1. rhombohedral ordered Ga0.5Al0.5P (#160): PET-OMAD-S (machine-learned potential) lattice thermal conductivity (κ_xx + κ_yy + κ_zz)/3 at room temperature 44.51 W m⁻¹ K⁻¹, lattice contribution to the thermal conductivity normal to the c axis at room temperature 47.37 W m⁻¹ K⁻¹, phonon thermal conductivity along the c-axis at room temperature 38.80 W m⁻¹ K⁻¹, isotopically pure lattice thermal conductivity κ_pure at room temperature, averaged over x, y and z 45.54 W m⁻¹ K⁻¹
2. trigonal Ga3In3Al2N8 (#156): PET-OMAD-S (machine-learned potential) lattice thermal conductivity (κ_xx + κ_yy + κ_zz)/3 at room temperature 50.64 W m⁻¹ K⁻¹, lattice contribution to the thermal conductivity normal to the c axis at room temperature 65.45 W m⁻¹ K⁻¹, phonon thermal conductivity along the c-axis at room temperature 21.03 W m⁻¹ K⁻¹, isotopically pure lattice thermal conductivity κ_pure at room temperature, averaged over x, y and z 53.03 W m⁻¹ K⁻¹
3. rhombohedral ordered Mg0.5Zn0.5Te (#160): r²SCAN lattice thermal conductivity (κ_xx + κ_yy + κ_zz)/3 at room temperature 9.675 W m⁻¹ K⁻¹, lattice contribution to the thermal conductivity normal to the c axis at room temperature 9.900 W m⁻¹ K⁻¹, phonon thermal conductivity along the c-axis at room temperature 9.226 W m⁻¹ K⁻¹, isotopically pure lattice thermal conductivity κ_pure at room temperature, averaged over x, y and z 10.07 W m⁻¹ K⁻¹
4. trigonal Zn3S2Se (#156): PET-OMAD-S+D3(BJ) (machine-learned potential) lattice thermal conductivity (κ_xx + κ_yy + κ_zz)/3 at room temperature 18.50 W m⁻¹ K⁻¹, lattice contribution to the thermal conductivity normal to the c axis at room temperature 19.40 W m⁻¹ K⁻¹, phonon thermal conductivity along the c-axis at room temperature 16.68 W m⁻¹ K⁻¹, isotopically pure lattice thermal conductivity κ_pure at room temperature, averaged over x, y and z 19.54 W m⁻¹ K⁻¹
5. GaAl2N3 (Imm2): PET-MAD-S 1.6 (machine-learned potential) lattice thermal conductivity (κ_xx + κ_yy + κ_zz)/3 at room temperature 107.0 W m⁻¹ K⁻¹, isotopically pure lattice thermal conductivity κ_pure at room temperature, averaged over x, y and z 112.4 W m⁻¹ K⁻¹
6. tetragonal InCd2AgS4 (#121): r²SCAN (remark: doubtful) lattice thermal conductivity (κ_xx + κ_yy + κ_zz)/3 at room temperature 2.953 W m⁻¹ K⁻¹, lattice contribution to the thermal conductivity normal to the c axis at room temperature 2.873 W m⁻¹ K⁻¹, isotopically pure lattice thermal conductivity κ_pure at room temperature, averaged over x, y and z 2.973 W m⁻¹ K⁻¹
7. kesterite SnZnCu2Se4 (#82): PET-OMat-S (machine-learned potential) lattice thermal conductivity (κ_xx + κ_yy + κ_zz)/3 at room temperature 5.449 W m⁻¹ K⁻¹, lattice contribution to the thermal conductivity normal to the c axis at room temperature 5.361 W m⁻¹ K⁻¹, phonon thermal conductivity along the c-axis at room temperature 5.625 W m⁻¹ K⁻¹, isotopically pure lattice thermal conductivity κ_pure at room temperature, averaged over x, y and z 5.502 W m⁻¹ K⁻¹; vs measured: thermal conductivity 3.2 W/(m K)
8. trigonal BaLi2Se2 (#164): r²SCAN lattice thermal conductivity (κ_xx + κ_yy + κ_zz)/3 at room temperature 4.088 W m⁻¹ K⁻¹, lattice contribution to the thermal conductivity normal to the c axis at room temperature 3.830 W m⁻¹ K⁻¹, isotopically pure lattice thermal conductivity κ_pure at room temperature, averaged over x, y and z 4.185 W m⁻¹ K⁻¹
9. tetragonal HgCd2MgS4 (#121): r²SCAN (remark: doubtful: two programs disagree under PBEsol) lattice thermal conductivity (κ_xx + κ_yy + κ_zz)/3 at room temperature 2.557 W m⁻¹ K⁻¹, phonon thermal conductivity along the c-axis at room temperature 2.192 W m⁻¹ K⁻¹, isotopically pure lattice thermal conductivity κ_pure at room temperature, averaged over x, y and z 2.587 W m⁻¹ K⁻¹
10. kesterite-type ZnCu2GeTe4: PET-OMAD-S (machine-learned potential) lattice thermal conductivity (κ_xx + κ_yy + κ_zz)/3 at room temperature 8.240 W m⁻¹ K⁻¹, lattice contribution to the thermal conductivity normal to the c axis at room temperature 8.460 W m⁻¹ K⁻¹, phonon thermal conductivity along the c-axis at room temperature 7.800 W m⁻¹ K⁻¹, isotopically pure lattice thermal conductivity κ_pure at room temperature, averaged over x, y and z 8.428 W m⁻¹ K⁻¹; vs measured: thermal conductivity 3.8 W/(m K) (295 K, less the electrons' part, lattice part)
11. cubic In2SrO4 (#227): PET-MAD-S 1.6+D3(BJ) (machine-learned potential) lattice thermal conductivity (κ_xx + κ_yy + κ_zz)/3 at room temperature 9.493 W m⁻¹ K⁻¹, isotopically pure lattice thermal conductivity κ_pure at room temperature, averaged over x, y and z 9.507 W m⁻¹ K⁻¹
12. hexagonal Be3N2 (#194): GGA-PBEsol (remark: doubtful: two programs disagree under PBEsol) lattice thermal conductivity (κ_xx + κ_yy + κ_zz)/3 at room temperature 19.42 W m⁻¹ K⁻¹, lattice contribution to the thermal conductivity normal to the c axis at room temperature 18.84 W m⁻¹ K⁻¹, isotopically pure lattice thermal conductivity κ_pure at room temperature, averaged over x, y and z 19.42 W m⁻¹ K⁻¹
13. alpha-quartz SiO2 (P3221), +1% uniaxial strain along [0001]: PET-OMat-S+D3(BJ) (machine-learned potential) lattice thermal conductivity (κ_xx + κ_yy + κ_zz)/3 at room temperature 7.092 W m⁻¹ K⁻¹, lattice contribution to the thermal conductivity normal to the c axis at room temperature 5.232 W m⁻¹ K⁻¹, phonon thermal conductivity along the c-axis at room temperature 10.81 W m⁻¹ K⁻¹, isotopically pure lattice thermal conductivity κ_pure at room temperature, averaged over x, y and z 7.110 W m⁻¹ K⁻¹; vs measured: unstrained SiO2 (quartz, P3121): thermal conductivity 9 W/(m K); unstrained SiO2 (α-quartz, P3121): thermal conductivity 6.2 W/(m K) (single crystal, in the basal plane, 293 K), thermal conductivity 10.7 W/(m K) (single crystal, along c, 323 K)
14. Al2S3 (C2/m): PET-MAD-S 1.6+D3(BJ) (machine-learned potential) lattice thermal conductivity (κ_xx + κ_yy + κ_zz)/3 at room temperature 9.132 W m⁻¹ K⁻¹, isotopically pure lattice thermal conductivity κ_pure at room temperature, averaged over x, y and z 9.178 W m⁻¹ K⁻¹
15. tetragonal MgS (#136): PET-MAD-S 1.6+D3(BJ) (machine-learned potential) lattice thermal conductivity (κ_xx + κ_yy + κ_zz)/3 at room temperature 18.94 W m⁻¹ K⁻¹, lattice contribution to the thermal conductivity normal to the c axis at room temperature 16.80 W m⁻¹ K⁻¹, phonon thermal conductivity along the c-axis at room temperature 23.21 W m⁻¹ K⁻¹, isotopically pure lattice thermal conductivity κ_pure at room temperature, averaged over x, y and z 19.53 W m⁻¹ K⁻¹
16. SiC (Pnnm): PET-OMAD-S (machine-learned potential) lattice thermal conductivity (κ_xx + κ_yy + κ_zz)/3 at room temperature 272.2 W m⁻¹ K⁻¹, isotopically pure lattice thermal conductivity κ_pure at room temperature, averaged over x, y and z 299.1 W m⁻¹ K⁻¹; vs measured: SiC (hexagonal (listed as wurtzite), P63mc): thermal conductivity 4.9 W/(cm K)
17. rutile SnO2, under biaxial strain of -2% in the (110) plane: PET-OMat-S+D3(BJ) (machine-learned potential) lattice thermal conductivity (κ_xx + κ_yy + κ_zz)/3 at room temperature 39.70 W m⁻¹ K⁻¹, lattice contribution to the thermal conductivity normal to the c axis at room temperature 33.13 W m⁻¹ K⁻¹, phonon thermal conductivity along the c-axis at room temperature 52.85 W m⁻¹ K⁻¹, isotopically pure lattice thermal conductivity κ_pure at room temperature, averaged over x, y and z 41.90 W m⁻¹ K⁻¹; vs measured: unstrained SnO2 (P42/mnm): thermal conductivity 0.311 W/(cm K) (ceramic, 315 K, 98 wt% SnO2, bulk density 6.5 g/cm3); unstrained SnO2 (rutile, P42/mnm): thermal conductivity 55 W/(m K) (in the basal plane); unstrained SnO2 (tetragonal, P42/mnm): thermal conductivity 51.4 W/(m K) (single crystal, along c, 298 K, laser flash)
18. CaB2C2 (I4/mcm): PET-OMAD-S (machine-learned potential) lattice thermal conductivity (κ_xx + κ_yy + κ_zz)/3 at room temperature 32.58 W m⁻¹ K⁻¹, lattice contribution to the thermal conductivity normal to the c axis at room temperature 41.52 W m⁻¹ K⁻¹, phonon thermal conductivity along the c-axis at room temperature 14.70 W m⁻¹ K⁻¹, isotopically pure lattice thermal conductivity κ_pure at room temperature, averaged over x, y and z 35.81 W m⁻¹ K⁻¹
19. tetragonal ordered Cd0.25Zn0.75Se (#115): PET-OMat-S+D3(BJ) (machine-learned potential) lattice thermal conductivity (κ_xx + κ_yy + κ_zz)/3 at room temperature 6.992 W m⁻¹ K⁻¹, lattice contribution to the thermal conductivity normal to the c axis at room temperature 7.718 W m⁻¹ K⁻¹, phonon thermal conductivity along the c-axis at room temperature 5.541 W m⁻¹ K⁻¹, isotopically pure lattice thermal conductivity κ_pure at room temperature, averaged over x, y and z 7.213 W m⁻¹ K⁻¹
20. MgTe (F-43m): r²SCAN lattice thermal conductivity (κ_xx + κ_yy + κ_zz)/3 at room temperature 18.84 W m⁻¹ K⁻¹, isotopically pure lattice thermal conductivity κ_pure at room temperature, averaged over x, y and z 19.98 W m⁻¹ K⁻¹
21. GaP: PET-OMAD-S (machine-learned potential) lattice thermal conductivity (κ_xx + κ_yy + κ_zz)/3 at room temperature 98.25 W m⁻¹ K⁻¹, isotopically pure lattice thermal conductivity κ_pure at room temperature, averaged over x, y and z 109.8 W m⁻¹ K⁻¹; vs measured: thermal conductivity 75 W/(m K) (300 K)
22. wurtzite GaN (P63mc): PET-MAD-S 1.6 (machine-learned potential) lattice thermal conductivity (κ_xx + κ_yy + κ_zz)/3 at room temperature 218.2 W m⁻¹ K⁻¹, lattice contribution to the thermal conductivity normal to the c axis at room temperature 219.0 W m⁻¹ K⁻¹, phonon thermal conductivity along the c-axis at room temperature 216.7 W m⁻¹ K⁻¹, isotopically pure lattice thermal conductivity κ_pure at room temperature, averaged over x, y and z 297.7 W m⁻¹ K⁻¹; vs measured: thermal conductivity 2.2 W/(cm K), or 220 W/(m K) (wurtzite, 300 K), thermal conductivity 2 W/(cm K) (single crystal, 1e+18 carriers per cm³, in the basal plane, 298 K, n-type, laser flash), thermal conductivity 2 W/(cm K) (single crystal, 1e+18 carriers per cm³, along c, 298 K, n-type, laser flash)
23. AlSiCN (P3m1), at 2 GPa: PET-MAD-S 1.6 (machine-learned potential) lattice thermal conductivity (κ_xx + κ_yy + κ_zz)/3 at room temperature 283.2 W m⁻¹ K⁻¹, lattice contribution to the thermal conductivity normal to the c axis at room temperature 310.4 W m⁻¹ K⁻¹, phonon thermal conductivity along the c-axis at room temperature 229.0 W m⁻¹ K⁻¹, isotopically pure lattice thermal conductivity κ_pure at room temperature, averaged over x, y and z 291.5 W m⁻¹ K⁻¹
24. chalcostibite CuSbS2: PET-OMat-S (machine-learned potential) lattice thermal conductivity (κ_xx + κ_yy + κ_zz)/3 at room temperature 2.495 W m⁻¹ K⁻¹, isotopically pure lattice thermal conductivity κ_pure at room temperature, averaged over x, y and z 2.501 W m⁻¹ K⁻¹; vs measured: thermal conductivity 1.5 W/(m K) (300 K)
25. rhombohedral MgCN2 (#166): r²SCAN lattice thermal conductivity (κ_xx + κ_yy + κ_zz)/3 at room temperature 27.23 W m⁻¹ K⁻¹, lattice contribution to the thermal conductivity normal to the c axis at room temperature 25.44 W m⁻¹ K⁻¹, phonon thermal conductivity along the c-axis at room temperature 30.82 W m⁻¹ K⁻¹
26. tetragonal AlBN2 (#115), at 2.5 GPa: PET-OMat-S (machine-learned potential) lattice thermal conductivity (κ_xx + κ_yy + κ_zz)/3 at room temperature 122.9 W m⁻¹ K⁻¹, lattice contribution to the thermal conductivity normal to the c axis at room temperature 140.0 W m⁻¹ K⁻¹, phonon thermal conductivity along the c-axis at room temperature 88.65 W m⁻¹ K⁻¹, isotopically pure lattice thermal conductivity κ_pure at room temperature, averaged over x, y and z 126.3 W m⁻¹ K⁻¹
27. trigonal Zn2MgO3 (#164): r²SCAN lattice thermal conductivity (κ_xx + κ_yy + κ_zz)/3 at room temperature 8.903 W m⁻¹ K⁻¹, lattice contribution to the thermal conductivity normal to the c axis at room temperature 9.530 W m⁻¹ K⁻¹, phonon thermal conductivity along the c-axis at room temperature 7.649 W m⁻¹ K⁻¹, isotopically pure lattice thermal conductivity κ_pure at room temperature, averaged over x, y and z 9.067 W m⁻¹ K⁻¹
28. trigonal Al2InP3 (#156), at 1 GPa: PET-OMAD-S (machine-learned potential) lattice thermal conductivity (κ_xx + κ_yy + κ_zz)/3 at room temperature 29.79 W m⁻¹ K⁻¹, lattice contribution to the thermal conductivity normal to the c axis at room temperature 35.58 W m⁻¹ K⁻¹, phonon thermal conductivity along the c-axis at room temperature 18.20 W m⁻¹ K⁻¹, isotopically pure lattice thermal conductivity κ_pure at room temperature, averaged over x, y and z 29.84 W m⁻¹ K⁻¹
29. GaSb, under biaxial strain of +1.5% in the (110) plane: PET-OMat-S+D3(BJ) (machine-learned potential) lattice thermal conductivity (κ_xx + κ_yy + κ_zz)/3 at room temperature 24.68 W m⁻¹ K⁻¹, isotopically pure lattice thermal conductivity κ_pure at room temperature, averaged over x, y and z 25.30 W m⁻¹ K⁻¹; vs measured: unstrained GaSb (zincblende, F-43m): thermal conductivity 0.32 W/(cm K) (single crystal, 300 K)
30. tetragonal In2CuAsS2 (#119): r²SCAN (remark: doubtful) lattice thermal conductivity (κ_xx + κ_yy + κ_zz)/3 at room temperature 6.053 W m⁻¹ K⁻¹, phonon thermal conductivity along the c-axis at room temperature 4.705 W m⁻¹ K⁻¹, isotopically pure lattice thermal conductivity κ_pure at room temperature, averaged over x, y and z 6.065 W m⁻¹ K⁻¹
31. cubic PtZrSi (#216): PET-OMat-S (machine-learned potential) lattice thermal conductivity (κ_xx + κ_yy + κ_zz)/3 at room temperature 13.14 W m⁻¹ K⁻¹, isotopically pure lattice thermal conductivity κ_pure at room temperature, averaged over x, y and z 13.53 W m⁻¹ K⁻¹
32. monoclinic ordered Hf0.5Zr0.5O2 (#12): r²SCAN (remark: doubtful: two programs disagree under PBEsol) lattice thermal conductivity (κ_xx + κ_yy + κ_zz)/3 at room temperature 11.17 W m⁻¹ K⁻¹, isotopically pure lattice thermal conductivity κ_pure at room temperature, averaged over x, y and z 11.23 W m⁻¹ K⁻¹